Calculated properties

rhombohedral TiBaO3 (R3m), -1.6% uniaxial strain along [1-100] by PBEsol -> volume per atom 12.6 Å3/atom; vs expt.: unstrained TiBaO3 (R3m): volume = 12.84 Å³/atom (diffraction)
ordered Rb0.5K0.5HI2 (I222) by optB88-vdW -> volume per atom 35.7 Å3/atom
BiCsSTe (R3m) by LDA -> volume per atom 33.7 Å3/atom
Sc-Pt-Sn compound ScPt2Sn (P4/mmm) by SCAN -> volume per atom 17.4 Å3/atom; vs expt.: ScPt2Sn (Fm-3m): volume = 17.28 Å³/atom (diffraction)